First-principles data

ordered Rb1.5K0.5AgSb (Pm), Ba at the K position, substitution level 1/4 / r²SCAN / lattice constant a: 6.662 Å / length of lattice vector b: 6.470 Å / lattice parameter c: 7.133 Å / mean dopant-site bond length (CN = 15): 4.042 Å / ΔV/V (per-atom volumes): 0.196 %
ZnCdGeO4 (Cmcm), Cu at the Cd position, substitution level 1/4 / HSE / lattice constant a: 6.006 Å / length of lattice vector b: 9.079 Å / lattice parameter c: 6.292 Å / mean dopant-site bond length (CN = 6): 2.202 Å / ΔV/V (per-atom volumes): -2.663 %
1T-SnSe2 (P-3m1) / r2SCAN+D3(BJ) / lattice constant a: 3.826 Å / lattice parameter c: 6.220 Å; vs expt.: a = 3.811, c = 6.141 Å (diffraction)
Ga2Ni2Sr (Cmme), Co at the Ni position (5-fold site), substitution level 1/12 / r²SCAN / lattice constant a: 5.993 Å / length of lattice vector b: 6.014 Å / lattice parameter c: 9.747 Å / mean dopant-site bond length (CN = 5): 2.434 Å / ΔV/V (per-atom volumes): -0.178 %
marcasite-type NiSe2 / r²SCAN / lattice constant a: 4.892 Å / length of lattice vector b: 6.000 Å / lattice parameter c: 3.652 Å / D_calc: 6.712 g cm⁻³ / average nearest-neighbor distance: 2.439 Å / separation of the closest pair of atoms: 2.439 Å; vs expt.: a = 4.89, b = 5.96, c = 3.67 Å (X-ray powder diffraction, on the paper's own axes), density = 6.73 g/cm³ (marcasite, from X-ray cell)
ordered Ge2Sb2S2.5Te2.5 (Cm), As at the S position (site 3 of 5), 10% As doping / rVV10 / lattice constant a: 35.33 Å / length of lattice vector b: 4.117 Å / lattice parameter c: 7.080 Å / mean dopant-site bond length (CN = 3): 2.612 Å / ΔV/V (per-atom volumes): 0.454 %
SnHgAg2Se2Te2 (Fmm2) / r²SCAN / lattice constant a: 8.758 Å / length of lattice vector b: 9.001 Å / lattice parameter c: 12.60 Å
A15 AlMo3 (Pm-3n), Bi at the Mo position, 16.7% Bi doping / r²SCAN / lattice constant a: 5.094 Å / mean dopant-site bond length (CN = 14): 2.993 Å / ΔV/V (per-atom volumes): 9.207 %